DFT results

| Formula | Symmetry | Case | Functional | Remark | Result | measured |
|---|---|---|---|---|---|---|
| tetragonal Cr3 V2 | I4/mmm, tetragonal | -3% biaxial strain in the (001) plane, other dimensions held | r2SCAN-L | - | density of states within about 0.2 eV of the Fermi energy 0.630 states/eV per atom; strain-induced change in total energy 42.92 meV/atom; mean biaxial stress (tension positive) -20.11 GPa | - |
| La5InSe4 | I4/m | - | PET-OMat-S (machine-learned potential) | without LO-TO splitting | highest optical phonon frequency at Γ 165 cm^-1 | - |
| thortveitite-type YPS | - | - | DFT-PBEsol | - | V/N 13.0 A^3/atom | volume 12.92 Å³/atom (280 K, diffraction) |
| MgCoSn2 | Cmcm | on the lattice of MgIrSn2 | PBEsol+DMFT | - | maximum dynamically screened moment of a d shell in the paramagnetic state 0.159 μ_B; maximum short-time (τ = 0) d-shell moment 1.372 μ_B; m*/m_band 1.303 | - |
| hexagonal As1 Ba2 Cu2 P1 | P-6m2, hexagonal | +1.5% biaxial strain in the (10-10) plane | DFT-HSE06 | - | calculated energy band gap 0.00 eV | - |
| orthorhombic Cd2 Ge1 Se4 | Ama2, orthorhombic | - | DFT-PBEsol | doubtful: it relaxed to a cell whose proportions differ from the given one's by over 8% | energy relative to the ordered I-4 structure 98.95 meV/atom | - |
| PdGe2 | Cmce | - | DFT-PBEsol | - | bulk modulus K 120 GPa | - |
| orthorhombic Li4 Pd1 | Immm, orthorhombic | - | PET-OMAD-S (machine-learned potential) | - | bulk modulus K 30 GPa | - |
| orthorhombic Cl1 Cu1 O1 | Pna21, orthorhombic | - | r2SCAN+D3(BJ) | doubtful: the gap is so narrow that the bands may be crossed or inverted | calculated lowest direct band-gap energy E_dir 0.176 eV | - |
| orthorhombic carbon dioxide (CO2) | Pbcn, orthorhombic | at 1.5 GPa | r2SCAN+D3(BJ)-ATM | doubtful | direction-averaged hole mass mh (harmonic mean) 2.632 m0 | - |
| rhombohedral Ba2 O6 Sr1 U1 | R-3, rhombohedral | - | DD-r2SCANH | - | calculated lowest direct band-gap energy E_dir 5.226 eV | - |
| orthorhombic Au2 U1 | Cmcm, orthorhombic | - | DFT-PBEsol | - | calculated density 16.77 g/cm^3; nearest-neighbor distance averaged over all atoms 2.875 Å; unit-cell edge length a 4.493 Å; b-axis length 9.795 Å; unit-cell parameter c 5.688 Å; average distance from the Au site to the atoms in its nearest-neighbour shell 2.981 Å | - |
| orthorhombic S4 Se4 V1 W3 | Imm2, orthorhombic | - | PET-OMat-S (machine-learned potential) | doubtful: it includes the strain energy of another functional's geometry | enthalpy of formation -0.71 eV/atom | - |
| Fr9SbP2 | Immm | - | DFT-PBEsol | doubtful: the gap is so narrow that the bands may be crossed or inverted | calculated lowest direct band-gap energy E_dir 0.403 eV | - |
| SrCuGa | P63/mmc | - | HSEsol | - | bulk modulus K 42 GPa | - |
| CrCu7 | Fm-3m | - | DFT-HSE06 | - | enthalpy of formation 0.06 eV/atom | - |
| orthorhombic Au1 Pd3 | Cmmm, orthorhombic | - | CHGNet 0.3.0 (machine-learned potential) | - | V/N 16.0 A^3/atom | - |
| hexagonal F1 H1 O1 Sr1 | P63mc, hexagonal | +4.5% shear strain between [1-100] and [11-20] | PET-OMat-S (machine-learned potential) | - | strain-induced change in total energy 1.768 meV/atom; shear component of the stress tensor 0.870 GPa | - |
| LaCoGe | P4/nmm | -2.25% biaxial strain in the (001) plane | DFT-HSE06 | - | density of states within about 0.2 eV of the Fermi energy 0.440 states/eV per atom; near-EF spin polarization 0.36 %; maximum atom-resolved spin moment 0.852 μ_B | - |
| monoclinic Al2 S3 Te2 | C2/m, monoclinic | - | TASK | doubtful | CBM effective mass 0.71 m0 | - |
| cubic Bi1 In1 Zr6 | Pm-3, cubic | - | r2SCAN+rVV10 | - | density of states within about 0.2 eV of the Fermi energy 1.276 states/eV per atom | - |
| D8m pentamolybdenum trisilicide | - | +1.5% uniaxial strain along [110] | DFT-r2SCAN | - | V/N 14.3 A^3/atom | unstrained Mo5Si3 (I4/mcm): volume 14.17 Å³/atom (diffraction) |
| VZnCd2Pb3 | C2/m | - | vdW-DF2 | not the ground state | density of states within about 0.2 eV of the Fermi energy 0.861 states/eV per atom; near-EF spin polarization 36.22 %; maximum atom-resolved spin moment 2.011 μ_B | - |
| tetragonal Co5 Fe1 Zn2 | I4/mmm, tetragonal | - | PBEsol+DMFT | - | maximum dynamically screened moment of a d shell in the paramagnetic state 2.264 μ_B; maximum short-time (τ = 0) d-shell moment 2.578 μ_B | - |
| monoclinic Re1 Se4 Sn1 | P2/m, monoclinic | - | r2SCAN+rVV10 | - | net magnetization 0.31 Bohr magnetons per atom | - |
| trigonal Al1 Bi1 H1 Rb1 | P3m1, trigonal | - | MACE-MPA-0 (machine-learned potential) | without LO-TO splitting | highest optical phonon frequency at Γ 1461 cm^-1 | - |
| trigonal S2 Se2 Sn1 Zr1 | P3m1, trigonal | +2.4% biaxial strain in the (0001) plane | HSE06@PBE | - | calculated energy band gap 1.40 eV | - |
| InAlAs2 | P3m1 | - | DFT-PBEsol | - | direction-averaged hole mass mh (harmonic mean) 0.119 m0 | - |
| Fe4CoNi3 | Fmm2 | - | SevenNet-l3i5 (machine-learned potential) | not the ground state | V/N 10.9 A^3/atom | - |
| rhombohedral La1 Mg2 O6 Sb1 | R3, rhombohedral | - | DFT-r2SCAN | - | CBM effective mass 0.48 m0 | - |
| monoclinic Al1 Sb1 Se4 | C2/m, monoclinic | - | rVV10 | - | average Al-site bond length (6 nearest neighbors) 2.607 Å | - |
| tetragonal Ge2 Mn1 | I4/mcm, tetragonal | - | DFT-HSE06 | doubtful: it includes the strain energy of another functional's geometry | enthalpy of formation 0.30 eV/atom | - |